{"formula": "Pb3Ti2SnO9", "sg": "P4mm, tetragonal", "case": "(001) biaxial strain, ε_∥ = +1.5%, ε_⊥ = 0", "xc": "PBEsol", "strain energy per atom [meV per atom]": 5.638, "average in-plane normal stress (+ tensile, − compressive) [GPa]": 4.933}
{"formula": "FeMn7C2", "sg": "P4/mmm", "xc": "MACE-MPA-0 (machine-learned potential)", "frequency of the lowest Γ-point optical mode (negative values denote imaginary frequencies) [cm⁻¹]": 20.81}
{"formula": "Ge", "xc": "GFN1-xTB (tight binding)", "volume per atom [Å³/atom]": 24.4, "lab value": "volume = 22.63 Å³/atom (298 K, diffraction)"}
{"formula": "FeCo3Si2O8", "sg": "Imma, orthorhombic", "xc": "PBE+U", "unit-cell edge length a [Å]": 5.812, "b-axis lattice constant [Å]": 11.56, "c-axis lattice parameter [Å]": 8.504}
{"formula": "SnWS4", "sg": "P2/m, monoclinic", "case": "under 4 GPa pressure", "xc": "vdW-DF-C09", "electronic density of states near the Fermi level (within about 0.2 eV) [states/eV per atom]": 0.301}
{"formula": "ordered Hf0.25Ti0.75", "sg": "P4/mmm, tetragonal", "xc": "BLYP", "frequency of the lowest Γ-point optical mode (negative values denote imaginary frequencies) [cm⁻¹]": 90.02}
{"formula": "AuZn3", "sg": "Pm-3m, cubic", "xc": "PBE", "remark": "doubtful", "electronic density of states near the Fermi level (within about 0.2 eV) [states/eV per atom]": 0.270}
{"formula": "Cs4P2S5", "sg": "Cm, monoclinic", "xc": "PET-OMat-S (machine-learned potential)", "volume per atom [Å³/atom]": 38.4}
{"formula": "2H-CrSe2", "case": "biaxial ε_∥ = +1%, (0001) plane", "xc": "LDA", "frequency of the lowest Γ-point optical mode (negative values denote imaginary frequencies) [cm⁻¹]": 26.74}
{"formula": "InGaAl2NAs3", "sg": "Amm2, orthorhombic", "xc": "PW91", "electronic density of states near the Fermi level (within about 0.2 eV) [states/eV per atom]": 0.173}
{"formula": "SiSn", "sg": "C2/c", "case": "-1% biaxial strain in the (001) plane", "xc": "MACE-MPA-0 (machine-learned potential)", "volume per atom [Å³/atom]": 26.9}
{"formula": "Ta5P6", "sg": "P6_3/mcm, hexagonal", "case": "biaxial ε_∥ = +2.25%, (10-10) plane", "xc": "PBEsol", "electronic density of states near the Fermi level (within about 0.4 eV) [states/eV per atom]": 0.430, "strain energy per atom [meV per atom]": 12.84, "average in-plane normal stress (+ tensile, − compressive) [GPa]": 5.510}
{"formula": "LiMg14BiO16", "sg": "P4/mmm, tetragonal", "case": "biaxial ε_∥ = +2%, (001) plane", "xc": "PBEsol", "strain energy per atom [meV per atom]": 6.569, "average in-plane normal stress (+ tensile, − compressive) [GPa]": 5.307}
{"formula": "Zr3O", "sg": "R-3c, rhombohedral", "case": "+1.5% uniaxial deformation along [0001], cell otherwise fixed", "xc": "PBE", "remark": "doubtful", "electronic density of states near the Fermi level (within about 0.2 eV) [states/eV per atom]": 0.446}
{"formula": "Na2TaNbO6", "sg": "P4/mmm, tetragonal", "xc": "PBEsol", "Hill shear modulus [GPa]": 112.5, "Young's modulus E in the Hill approximation [GPa]": 284.4, "C11 [GPa]": 455.8, "C12 [GPa]": 73.49, "C13 [GPa]": 73.46}
{"formula": "SnSb2O6", "sg": "R3, rhombohedral", "xc": "PBE", "volume per atom [Å³/atom]": 16.4}